Calculated properties

Calculations on sodium cobalt oxide (NaCoO₂) (space group P4/nmm) with HSE06 hybrid DFT (remark: not the ground state) yield a largest spin moment on one atom of 2.951 μB. Calculations on InRu₂Hf (space group Fm-3m) with HISS yield a density of states within about 0.2 eV of the Fermi level of 0.536 states/eV per atom and a mean Fermi velocity of 4.757 10⁵ m/s. Calculations on AlYLi₂Se₂S₂ (space group C2) with r2SCAN meta-GGA yield a calculated smallest direct gap of 3.290 eV. With DFT (PBEsol), we obtain for PbGe5 (space group Cm) a density of states within about 0.4 eV of the Fermi level of 0.142 states/eV per atom and a highest zone-centre vibration of the computed cell of 261.8 cm⁻¹. With rVV10, we obtain for magnesium bromide (MgBr₂) (space group R-3m) (remark: without LO-TO splitting) a highest zone-center phonon of 286 cm-1. Calculations on cubic calcium metasilicate perovskite with HSE06 hybrid DFT yield a volume of 9.1 Å³/atom. Experimentally, CaSiO3 (P-1) has a volume of 12.18 Å³/atom (diffraction). With DFT (PBEsol), we obtain for fluorite-type Ga₂Pt (space group Fm-3m) (under uniaxial strain of +2% in the [001] direction) a density of states within about 0.2 eV of the Fermi level of 0.380 states/eV per atom, a mean Fermi velocity of 10.49 10⁵ m/s, a Drude plasma energy (mean over directions) of 8.293 eV, a Drude plasma energy (in the basal plane) of 8.144 eV, a Drude plasma energy (along c) of 8.583 eV and a resistivity times mean free path, ρλ (mean over directions) of 8.045 10⁻¹⁶ Ω m². With HSE06 hybrid DFT, we obtain for CsMg4Sb3 (space group P4/mmm) (at 2 GPa) a lattice constant a of 4.651 Å, a lattice constant c of 11.09 Å, a density of 4.122 g/cm³, a mean distance to the nearest neighbour of 2.955 Å and a mean distance from the Cs site to its 20 nearest neighbours of 4.277 Å. Calculations on Y₂InScN₄ (space group C2/m) with HSE06 hybrid DFT yield a calculated band gap of 1.98 eV. Calculations on Hf4C2SiSn (space group P-6m2) with HSE06 hybrid DFT (remark: doubtful: it includes the strain energy of another functional's geometry) yield a formation energy of -0.86 eV/atom. Calculations on MnLaSi (space group P4/nmm) with HSE06 hybrid DFT yield a density of states within about 0.2 eV of the Fermi level of 0.307 states/eV per atom, a spin polarisation near the Fermi level of -75.11 % and a largest spin moment on one atom of 4.365 μB. Experiment gives MnLaSi (P4/nmm) an ordered moment of 3.27 μB (for Mn, at 1.4 K, by neutron diffraction, on a polycrystal). With MVS, we obtain for CdLiKSe₂ (space group I-4m2) an electron effective mass of 0.26 m_e. With HSE06 hybrid DFT, we obtain for GaAl3N2P2 (space group P3m1) (+4.5% biaxial strain in the (0001) plane, other dimensions held) a calculated smallest direct gap of 0.318 eV, an energy relative to the unstrained cell of 47.09 meV/atom and a mean in-plane stress, positive in tension of 10.00 GPa. With DFT (PBEsol), we obtain for In2O (space group P63mc) (remark: without LO-TO splitting) a highest zone-center phonon of 230 cm-1. With DFT-LDA, we obtain for A15 trimolybdenum silicide (space group Pm-3n) (remark: doubtful) a density of states within about 0.2 eV of the Fermi level of 0.483 states/eV per atom. Calculations on VZr₃Hf₂N₆ (space group P-62m) with SevenNet-l3i5 (machine-learned potential) yield an elastic constant C44 of 97.62 GPa, a Poisson's ratio (Hill average) of 0.279, a longitudinal speed of sound in a polycrystal of 6.407 km/s, a transverse speed of sound in a polycrystal of 3.549 km/s and an elastic Debye temperature of 520.5 K. With HSEsol, we obtain for GaBP2 (space group P-4m2) (+0.8% uniaxial strain along [100]) a calculated smallest direct gap of 1.342 eV. With MACE-MPA-0 (machine-learned potential), we obtain for α-tin (+2.4% (001) biaxial strain, out-of-plane dimension fixed) an energy relative to the unstrained cell of 9.506 meV/atom and a mean in-plane stress, positive in tension of 1.672 GPa. Calculations on Ta5Cu (space group Cmmm) with r2SCAN meta-GGA yield a calculated band gap of 0.00 eV. Calculations on Mn2ZnGaGe2 (space group Cmcm) with vdW-DF-cx (remark: doubtful: it includes the strain energy of another functional's geometry) yield an energy of mixing from MnGaGe and MnZnGe in the I4/mmm structure of -17.24 meV/atom. Calculations on HfTa3In8 (space group I4/mmm) with MACE-MPA-0 (machine-learned potential) yield a formation energy of 0.09 eV/atom. Calculations on VRh (space group Cmmm) with DFT-LDA yield a lowest optical phonon at the zone centre (negative if imaginary) of 141.3 cm⁻¹. Calculations on ordered Hf₀.₅Ti₀.₅Fe₂ (space group F-43m) with AM05 (remark: doubtful) yield a density of states within about 0.2 eV of the Fermi level of 1.013 states/eV per atom, a spin polarisation near the Fermi level of -10.62 % and a largest spin moment on one atom of 1.674 μB. With DFT-LDA, we obtain for ZnSr₂O₂Br₂ (space group C2/m) (+1% (100) biaxial strain, out-of-plane dimension fixed) a calculated band gap of 3.67 eV.